| crystal | symmetry | case | method | remark | result | experiment |
|---|---|---|---|---|---|---|
| Sc4GaN5 | Immm | - | PBEsol | doubtful | mean electronic relative permittivity 10.80; long-wavelength refractive index (mean over directions) 3.286 | - |
| Cu3VS3Se | R3m | +1.5% uniaxial strain along [11-20] | WC | - | volume 19.9 Å³ per atom | - |
| YCuIn | P63/mmc | - | vdW-DF-C09 | - | density of states within about 0.2 eV of the Fermi level 0.624 states/eV per atom | - |
| cadmium silicon diphosphide chalcopyrite | - | +2.4% uniaxial strain along [110] | PET-OMat-S (machine-learned potential) | - | volume 21.9 Å³ per atom | - |
| NaIrSe2 | R3m | - | r2SCAN | - | volume 20.9 Å³ per atom | - |
| kiddcreekite Cu6SnWS8 | - | - | HSE06 | - | volume 20.2 Å³ per atom | - |
| Ti4MgC2P | P-6m2 | - | PBEsol | - | energy of formation -0.80 eV per atom | - |
| W2IrNi | Pmm2 | +1.5% uniaxial strain along [100] | PBEsol | - | volume 14.0 Å³ per atom | - |
| ZrGe2O6 | P-31m | +4.5% shear strain between [11-20] and [0001] | HISS+SOC | - | theoretical smallest direct gap 6.294 eV | - |
| GaAlN2 | R-3m | at 3 GPa | r2SCAN | - | lowest optical phonon at the zone centre (negative if imaginary) 197.4 cm⁻¹ | - |
| K5RbAu4BrCl | Imm2 | - | PBEsol | doubtful: the gap is so narrow that the bands may be inverted | hole mass (harmonic mean over directions) 0.223 m_e | - |
| Bi2Te3-type indium sesquitelluride | - | +4.5% uniaxial strain along [11-20], other dimensions held | r²SCAN+D3(BJ) | - | lowest optical phonon at the zone centre (negative if imaginary) -58.21 cm⁻¹ | - |
| Ba2Sb | I4/mmm | -1.5% uniaxial strain along [110], other dimensions held | optB88-vdW | doubtful | density of states within about 0.2 eV of the Fermi level 0.622 states/eV per atom | - |
| In6GaSbAs6 | R3m | - | r2SCAN | - | volume 28.6 Å³ per atom | - |
| V2Pd5Pt | I4/mmm | - | WC | - | net moment 0.31 μB per atom | - |
| rubidium hexachloroplumbate(IV) | P-3m1 | - | r2SCAN | - | lowest optical phonon at the zone centre (negative if imaginary) 14.72 cm⁻¹ | - |
| Cd2HgZnTe4 | Pmm2 | - | LDA | - | mean electron mass 0.03 electron masses | - |
| Hg2Zn4S3Se3 | P3m1 | -2% uniaxial strain along [0001] | HSE06 | - | volume 23.3 Å³ per atom | - |
| niobium gallium carbide MAX phase | P63/mmc | +1.5% biaxial strain in the (0001) plane | r²SCAN+D3(BJ)-ATM+SOC | - | volume 14.5 Å³ per atom | - |
| CsAuSe3 | C2/c | +2.4% shear strain between [001] and [010] | PBEsol | without LO-TO splitting | top optical phonon 236 cm⁻¹ | unstrained CsAuSe3 (C2/c): highest zone-centre phonon 243 cm⁻¹ (powder, far-IR absorption) |
| MgPbSn4Se6 | P2/m | - | PBEsol | - | lowest optical phonon at the zone centre (negative if imaginary) 36.44 cm⁻¹ | - |
| Ir7Ga | Fm-3m | - | r²SCAN+rVV10 | - | theoretical band gap 0.00 eV | - |
| NaIn2ClBr2 | I4/mmm | - | PET-MAD-S 1.6 (machine-learned potential) | - | energy of formation -1.19 eV per atom | - |
| Ta2VC | P63/mmc | - | PET-OMat-S (machine-learned potential) | - | lowest optical phonon at the zone centre (negative if imaginary) 23.40 cm⁻¹ | - |